trirutile zinc antimonate / r2SCAN, of the electrons alone, at long wavelengths / birefringence 0.082 / refractive index 2.058
Er1 In1 Rh1 (P-62m) / r²SCAN / bulk modulus 111 GPa
L12 MnZn3 (Pm-3m) / GGA-PBEsol / largest spin polarisation along any direction of a current that phonons alone scatter 0.00 % / size of the mean spin polarisation of a current that phonons alone scatter 0.00 % / phonon-limited resistivity at 300 K along the best direction 15.58 μΩ cm
O6 Os1 Sr2 Zn1 (P2<sub>1</sub>/c), gap: HSE06, wavelength: 193, period: 100, width: 30, height: 150 / r2SCAN, with independent particles / film's refractive index n at 193 nm 2.28 / film's extinction coefficient k at 193 nm 0.84
Be1 Cd4 Se5 (I-4) / Boltzmann equation in r2SCAN+rVV10 / share of the lattice thermal conductivity that is tunnelling between modes at 300 K by the Boltzmann equation in r2SCAN 2.60 % / ratio of the lattice thermal conductivity in r2SCAN with dispersion forces at 300 K in the best direction to that in the worst 1.24 / lattice thermal conductivity in r2SCAN with dispersion forces at 300 K in the worst direction 3.33 W/(m K) / mean width of the phonons, as a share of their frequency, in r2SCAN with dispersion forces at 300 K 1.4 % / mean lattice thermal conductivity at 300 K by the Boltzmann equation in r2SCAN 3.87 W/(m K)
Bi2 La1 Mg2 (P-3m1) / r2SCAN+rVV10 / density 6.60 g/cm³ / energy above competing phases 43 meV/atom / cohesive energy 3.23 eV/atom / states at Fermi level 0.50 per eV per atom
Bi2SeS2 (R-3m) / HSE / calculated band gap 1.35 eV
Fe1 Mn3 S6 (P1) / HSE / calculated least direct gap 2.07 eV
Cs1 Sb1 Se2 (P2<sub>1</sub>/c) / AMSET (on r2SCAN's bands) / mobility of electrons in the photodiode 14.9 cm²/(V s) / mobility of holes in the photodiode 3.0 cm²/(V s)
FeNb3Se6 (P6322), (0001) surface / r²SCAN / work function 4.29 eV
Cu2 O2 S2 Sr2 Zn1 (I4/mmm) / BSE on r2SCAN / linear dichroism of the S K edge 0.13 Mb / depth of the S K edge's first peak under the conduction band by the Bethe-Salpeter equation -2.1 eV
RbSb2Se4 (P-1) / HSE06, with r2SCAN's spin-orbit correction / calculated band gap in the photodiode 1.57 eV
SrHf3N4 (R-3m) / r²SCAN / formation energy -1.76 eV per atom
Ca10 O3 Sb4 (I4/mmm) / r2SCAN+rVV10 / density 3.93 g/cm³ / energy above competing phases 76 meV/atom / cohesive energy 4.32 eV/atom / states at Fermi level 0.36 per eV per atom
O10 Sr4 Ti3 (I4/mmm) / HSE / calculated band gap 3.39 eV; vs measured: O10 Sr4 Ti3 (I4/mmm): band gap = 3.39 eV (film, 49.3 nm, in the basal plane, ellipsometry and reflectivity)
Pt1 Te1 (R-3m) / isotropic Eliashberg theory in r2SCAN / superconducting temperature by isotropic Eliashberg theory in r2SCAN 0.2 K; vs measured: superconducting temperature = 0.57 K (by resistivity, susceptibility and heat capacity, on single crystals)